Computed values

| Formula | Space group | Method | Remark | ω_max(Γ) [cm⁻¹] | measured |
|---|---|---|---|---|---|
| rock-salt europium selenide | - | BEEF-vdW | without LO-TO splitting | 120 | zone-centre TO phonon = 127.8 cm⁻¹ (cubic, 300 K, IR measurement) |
| YAG (YAG) | Ia-3d | optB86b-vdW | without LO-TO splitting | 847 | highest zone-centre phonon = 857 cm⁻¹ (garnet, powder, 300 K, Raman spectroscopy) |
| trippkeite (copper(II) metaarsenite) | - | DFT (PBEsol) | without LO-TO splitting | 750 | highest zone-centre phonon = 806.4 cm⁻¹ (tetragonal trippkeite (schafarzikite type), 295 K, Raman spectroscopy) |
| rock-salt lithium hydride | - | PET-MAD, harmonic, on a structure that the potential relaxed and DFT didn't | without LO-TO splitting | 605 | highest zone-centre phonon = 592.4 cm⁻¹ |
| scheelite-type barium molybdate | I4_1/a | PET-MAD, harmonic, on a structure that the potential relaxed and DFT didn't | without LO-TO splitting | 875 | highest zone-centre phonon = 892 cm⁻¹ (spontaneous Raman) |
| rutile ruthenium(IV) oxide | - | r2SCAN+D3 | without LO-TO splitting | 717 | highest zone-centre phonon = 716 cm⁻¹ (rutile, single crystal, B2g, highest of Raman-active modes only, Raman scattering) |
| ZrS3 | P21/m | DFT (LDA) | without LO-TO splitting | 509 | highest zone-centre phonon = 525 cm⁻¹ (Raman) |
| α-sodium thioantimonate | - | r2SCAN+D3 | without LO-TO splitting | 396 | - |
| Ag2MoO4 | Fd-3m | BLYP | without LO-TO splitting | 816 | highest zone-centre phonon = 872 cm⁻¹ (powder, 295 K, micro-Raman) |
| monoclinic potassium lutetium tungstate | - | optB88-vdW | without LO-TO splitting | 909 | - |
| aluminum arsenide | - | rVV10 | without LO-TO splitting | 341 | highest zone-centre phonon = 363 cm⁻¹ (zinc blende, Raman) |
| rubidium iron molybdate | P-3m1 | optB88-vdW | without LO-TO splitting | 930 | - |
| calomel (mercury(I) chloride) | - | LAK | without LO-TO splitting | 255 | highest zone-centre phonon = 270 cm⁻¹ (A1g symmetric Hg-Cl stretch, Raman) |
| zircon-type scandium phosphate | - | MS2 | without LO-TO splitting | 1077 | - |
| wurtzite cadmium sulphide | P6_3mc | OFR2 | without LO-TO splitting | 296 | CdS (F-43m): highest zone-centre phonon = 246 cm⁻¹ (film, 4.1 nm, 100 K, in situ resonant Raman) |
| C | Fd-3m | RPBE | without LO-TO splitting | 1278 | highest zone-centre phonon = 1332 cm⁻¹ (diamond, single crystal, T2g, Raman) |
| RbCoF3 | Pm-3m | BEEF-vdW | without LO-TO splitting | 301 | highest zone-centre phonon = 372.6 cm⁻¹ (infrared reflectivity fit) |
| silver(I) tungstate | Pnn2 | optB86b-vdW | without LO-TO splitting | 852 | Ag2WO4 (Fd-3m): highest zone-centre phonon = 912 cm⁻¹ (powder, micro-Raman) |
| copper cobalt tin sulfide | I-42m | vdW-DF3-opt2 | without LO-TO splitting | 323 | - |
| Td-tungsten ditelluride | - | PBE+D3 | without LO-TO splitting | 234 | - |
| quicklime | - | r2SCANh | without LO-TO splitting | 289 | highest zone-centre phonon = 295 cm⁻¹ (infrared dielectric response) |
| delafossite CuInO2 | R-3m | revPBE+D3 | without LO-TO splitting | 644 | highest zone-centre phonon = 678 cm⁻¹ (3-layer polytype, powder, Raman) |
| KF | Fm-3m | revPBE | without LO-TO splitting | 141 | highest zone-centre phonon = 185.8 cm⁻¹ |
| rock-salt KCl | Fm-3m | revPBE+D3 | without LO-TO splitting | 139 | highest zone-centre phonon = 145.4 cm⁻¹ |
| cubic strontium fluoride | Fm-3m | OFR2 | without LO-TO splitting | 284 | highest zone-centre phonon = 383 cm⁻¹ (fluorite, 300 K) |
| rock-salt NaF | Fm-3m | PBE+D3 | without LO-TO splitting | 250 | highest zone-centre phonon = 250.5 cm⁻¹ |
| xenotime erbium phosphate | - | AM05 | without LO-TO splitting | 1047 | highest zone-centre phonon = 1058 cm⁻¹ (295 K, micro-Raman) |
| fluorite cadmium fluoride | Fm-3m | B3LYP | without LO-TO splitting | 295 | highest zone-centre phonon = 315 cm⁻¹ (300 K, Raman scattering) |
| CrBr3 | R-3 | vdW-DF2 | without LO-TO splitting | 266 | highest zone-centre phonon = 278 cm⁻¹ (rhombohedral BiI3 type, single crystal, Raman spectroscopy) |
| 2H-SnS2 | P-3m1 | DFT (PBEsol) | without LO-TO splitting | 339 | highest zone-centre phonon = 339 cm⁻¹ (single crystal, room-temperature far-infrared reflectivity) |
| cubic perovskite barium zirconate | - | HSEsol | without LO-TO splitting | 519 | highest zone-centre phonon = 516 cm⁻¹ (cubic perovskite, single crystal, infrared reflectivity with Kramers-Kronig analysis) |
| CoSb3 | Im-3 | r2SCAN, harmonic | without LO-TO splitting | 268 | highest zone-centre phonon = 275 cm⁻¹ (skutterudite, highest infrared-active F_u mode, far-infrared spectroscopy) |